{"compound": "HfTiVN3", "space_group": "P3m1", "system": "(11-20) surface, 4.6 Å film", "method": "GGA-PBE", "remark": "doubtful", "electron work function [eV]": 3.50}
{"compound": "Hf2TaC3", "space_group": "I4/mmm", "method": "SevenNet-0 (machine-learned potential)", "bulk modulus [GPa]": 283}
{"compound": "AgCu2", "space_group": "P-3m1", "system": "(10-10) surface, 7.0 Å film", "method": "LDA", "remark": "doubtful: it includes the strain energy of another functional's geometry", "E_surf [J/m^2]": 1.50}
{"compound": "alpha-quartz germanium dioxide", "system": "H_O center, 1 in every 18 substituted", "method": "GGA-PBEsol", "lattice parameter a [Å]": 4.963, "unit-cell parameter c [Å]": 5.695, "average distance from the impurity site to the 2 nearest atoms [Å]": 1.777, "change in cell volume per atom [%]": 1.669}
{"compound": "LuCu4Al8", "space_group": "Immm, #71", "system": "neutral Lu_Cu center, 26-atom supercell, elemental reference states", "method": "GGA-PBE", "formation energy E_f [eV]": 2.27}
{"compound": "WMoTe4", "space_group": "Cm, #8", "method": "PBE+D3(BJ)", "heat of formation [eV per atom]": -0.18}
{"compound": "NbMoS3Se", "space_group": "P3m1", "system": "Cl substituting for Se, 1 in 4", "method": "PBE+D3(BJ)", "lattice parameter a [Å]": 3.239, "unit-cell parameter c [Å]": 12.18, "average distance from the impurity site to the 3 nearest atoms [Å]": 2.525, "change in cell volume per atom [%]": -0.475}
{"compound": "Al2PAs", "space_group": "P3m1", "system": "Hg substituting for Al (next to 3 As and 1 P), 1 in 18", "method": "GGA-PBE", "lattice parameter a [Å]": 3.968, "unit-cell parameter c [Å]": 6.587, "average distance from the impurity site to the 4 nearest atoms [Å]": 2.606, "change in cell volume per atom [%]": 1.063}
{"compound": "A15 V3Co", "system": "Ni_Co center, 1 in every 8 substituted", "method": "PET-OMat-S (machine-learned potential)", "substitution energy [eV]": 0.07}
{"compound": "Hf2SSe3", "space_group": "C2/m, #12", "system": "freestanding sheet, 2 monolayers", "method": "optB88-vdW", "IP [eV]": 5.91}
{"compound": "CaMgF4", "space_group": "I4_1md, #109", "method": "HSE06@PBE", "calculated electronic band gap [eV]": 8.79}
{"compound": "Na2Te", "system": "(110) film, about 8 Å thick, with Ag for the outermost Na", "method": "HSE06@PBE", "CBM depth below vacuum [eV]": 4.83}
{"compound": "ScAlO3", "space_group": "R3c", "method": "LDA", "electron band mass [m0]": 3.20}
{"compound": "BST50", "space_group": "Fm-3m, #225", "method": "GGA-PBE", "highest Gamma-point phonon wavenumber of the calculated cell [cm^-1]": 749.6}
{"compound": "AlIn4GaSe6", "system": "sheet", "method": "GGA-PBEsol", "remark": "doubtful", "CBM depth below vacuum [eV]": 4.43}
{"compound": "orthorhombic calcium titanate", "space_group": "Pnma, #62", "system": "(001)-oriented surface, 5.3 Å thick film", "method": "HSE", "IP [eV]": 7.05}
{"compound": "CuAl7", "space_group": "Cmmm, #65", "system": "(010)-oriented surface, 11.5 Å thick film", "method": "GGA-PBE", "remark": "doubtful: the k-mesh, or the interpolation on it, may be too coarse", "electronic density of states near the Fermi level (within about 0.2 eV) [states/eV per atom]": 0.415}
{"compound": "In2Ga3As5", "space_group": "Cm, #8", "system": "(010)-oriented surface, 6.2 Å thick film", "method": "HSE", "IP [eV]": 5.38}
{"compound": "AgIn", "system": "thin film exposing the (100) face, thickness: approx. 7 Å, indexing: ordered cell, substitution: Ga for outermost In", "method": "GGA-PBE", "electron work function [eV]": 4.30}
{"compound": "carbon", "space_group": "Fmmm, #69", "method": "PBE0", "calculated max. energy gap near EF [eV]": 0.605, "calculated E_LUMO − E_HOMO [eV]": 0.605, "experiment": "C (phase not stated): band gap = 5.5 eV (indirect)"}
{"compound": "Li2Al2SiGe3O12", "space_group": "P1", "method": "PBE+D3(BJ)", "electron band mass [m0]": 0.44}
{"compound": "MnP-type platinum monogermanide", "space_group": "Pnma, #62", "method": "GGA-PBE", "mass per unit volume [g/cm^3]": 13.20, "mean nearest-neighbor separation [Å]": 2.512, "lattice parameter a [Å]": 5.830, "b lattice parameter [Å]": 3.735, "unit-cell parameter c [Å]": 6.189, "average bond length from Ge to its 8 closest atoms [Å]": 2.727, "experiment": "a = 5.732, b = 3.701, c = 6.088 Å (diffraction, on the paper's own axes)"}
{"compound": "CoNiSi4", "space_group": "C2/m", "system": "(100) surface, 6.2 Å film", "method": "GGA-PBEsol", "E_surf [J/m^2]": 1.49}
{"compound": "FeCoSi4", "space_group": "R-3m, #166", "system": "(11-20)-oriented surface, 3.8 Å thick film", "method": "GGA-PBEsol", "remark": "doubtful", "mean nearest-neighbor separation [Å]": 2.270, "slab thickness d between the centres of the outermost atoms [Å]": 2.073, "minimum distance between any two atoms [Å]": 2.264}